Al3N2As (space group I-4m2)
functional: PET-OMAD-S (machine-learned potential)
lowest zone-centre optic mode frequency (negative when imaginary): 142.3 cm⁻¹

Bi2CN2O2 (space group P-3m1, No. 164), +1.2% biaxial strain in the (10-10) plane
functional: PET-OMat-S (machine-learned potential)
cell volume per atom: 16.1 Å³ per atom

Nb2MoO8 (space group Cmm2, No. 35)
functional: GW (G0W0@PBE)
computed bandgap energy: 2.48 eV

Cs2LiYI6 (space group Fm-3m, No. 225), +2% uniaxial strain along [110]
functional: DFT (PBEsol)
strain energy per atom: 1.015 meV/atom
σ_uniaxial (tensile > 0): 0.398 GPa

Sc3Pt2Ga (space group Immm, No. 71)
functional: vdW-DF
computed bandgap energy: 0.00 eV

La3Si4Sn2 (space group C2/m, No. 12)
functional: PET-OMat-S (machine-learned potential)
bulk modulus B: 61 GPa

K2PtCl6-type Rb2MoBr6
functional: HLE17
magnetic moment per atom: 0.22 μB/atom

MgGa2SnN4 (space group Pmm2, No. 25)
functional: AK13
computed bandgap energy: 1.24 eV

K2AuCuSe2 (space group C2/m, No. 12)
functional: SG4
harmonic average of the effective mass of holes over crystal directions: 0.362 m₀
shear modulus (VRH average): 6.73 GPa
VRH Young's modulus: 17.72 GPa
Voigt-Reuss-Hill Poisson ratio ν_VRH: 0.317
v_L (polycrystal): 2.389 km s⁻¹

Ge2HfCl7F (space group Cm, No. 8)
functional: hybrid DFT (HSE06)
computed direct band gap: 3.970 eV
harmonic average of the effective mass of holes over crystal directions: 2.465 m₀

ordered InSb0.5As0.5 (space group P-6m2, No. 187)
functional: DFT (PBEsol)
computed bandgap energy: 0.00 eV
expt.: InSb0.5As0.5 (alloy, zinc blende, F-43m): band gap = 0.11 eV (film, 5 K, magneto-infrared transmission)

CoNi7 (space group Fm-3m, No. 225), -0.5% biaxial strain in the (001) plane
functional: DFT (PBEsol)
crystal density: 9.444 g/cc
average nearest-neighbor distance: 2.435 Å
distance from cobalt to the closest atom in its first coordination shell: 2.435 Å
maximum first-shell bond length around cobalt: 2.449 Å
lattice strain Δd/d_0 of the (001) planes: 0.571 %

stannite Cu2ZnSiTe4 (space group I-42m, No. 121), -3% biaxial strain in the (110) plane
functional: PET-OMat-S (machine-learned potential)
cell volume per atom: 26.3 Å³ per atom

NaNbS2 (space group P-6m2, No. 187)
functional: DFT (r2SCAN)
harmonic average of the effective mass of holes over crystal directions: 0.645 m₀

CsInZnSe2 (space group Cmme, No. 67)
functional: DFT (r2SCAN)
remark: doubtful
harmonic average of the effective mass of holes over crystal directions: 0.236 m₀

BiSbS3 (space group C2/m, No. 12)
functional: r2SCAN+D3(BJ)
computed direct band gap: 1.118 eV

BeMn2Se2Te (space group P3m1, No. 156)
functional: MACE-MPA-0 (machine-learned potential)
remark: not the ground state
lowest zone-centre optic mode frequency (negative when imaginary): 39.70 cm⁻¹

TiAl2 (space group Cmcm, No. 63), on the lattice of TiSi2
functional: hybrid DFT (HSE06)
computed bandgap energy: 0.00 eV

TiVO4 (space group Pmc21), +1.5% biaxial strain in the (001) plane, other dimensions held
functional: BLYP
density of electronic states g(E) within roughly 0.4 eV on either side of the Fermi level: 0.211 states/eV per atom
spin polarization ratio near the Fermi energy: 77.88 %
highest spin magnetic moment among all atomic sites: 0.990 μ_B

Cd2As3I (space group C2/c, No. 15), +2% biaxial strain in the (010) plane, other dimensions held
functional: PET-OMAD-S+D3(BJ) (machine-learned potential)
strain energy per atom: 5.909 meV/atom
⟨σ_∥⟩ (tension positive): 1.779 GPa

Ba4AsS3 (space group Pm-3m, No. 221)
functional: DFT (r2SCAN)
density of electronic states g(E) within roughly 0.2 eV on either side of the Fermi level: 0.547 states/eV per atom

Sr3Sb2O8 (space group R-3m, No. 166), +2% biaxial strain in the (0001) plane
functional: DFT (r2SCAN)
lattice strain Δd/d_0 of the (0001) planes: -1.182 %

ICl3 (space group P-1, No. 2)
functional: HSE06+D3
cell volume per atom: 33.5 Å³ per atom
expt.: volume = 30.47 Å³/atom (diffraction)

CoCu3Ni4 (space group P4/mmm, No. 123)
functional: SevenNet-l3i5 (machine-learned potential)
lowest zone-centre optic mode frequency (negative when imaginary): 68.42 cm⁻¹

Cs6BiSbSe6 (space group R3m, No. 160)
functional: PET-OMAD-S (machine-learned potential)
cell volume per atom: 39.3 Å³ per atom

Sc2SbS (space group Pmmn, No. 59)
functional: DFT (r2SCAN)
density of electronic states g(E) within roughly 0.2 eV on either side of the Fermi level: 0.461 states/eV per atom
shear modulus (VRH average): 52.11 GPa
VRH Young's modulus: 128.4 GPa
Voigt-Reuss-Hill Poisson ratio ν_VRH: 0.232
v_L (polycrystal): 5.690 km s⁻¹
polycrystalline transverse sound velocity: 3.360 km s⁻¹

Pb3SnS4 (space group C2/c, No. 15)
functional: SOGGA
ΔH_f: -0.51 eV/atom

Ga3Al3P4N2 (space group P3m1)
functional: hybrid DFT (HSE06)
elastic-constant Debye temperature T_D: 521.6 K

W3TiC2Ge2 (space group P3m1, No. 156)
functional: PET-MAD-S 1.6 (machine-learned potential)
lowest zone-centre optic mode frequency (negative when imaginary): 58.63 cm⁻¹

Cu3MnSe2S2 (space group Cmm2, No. 35)
functional: hybrid DFT (HSE06)
ΔH_f: -0.32 eV/atom

PNO2Cl6 (space group C2/m, No. 12)
functional: HSE06+D3(BJ)
computed bandgap energy: 2.08 eV

ordered ZrCuGe0.5Si0.5Sb (space group P-4m2, No. 115)
functional: DFT-LDA
cell volume per atom: 17.5 Å³ per atom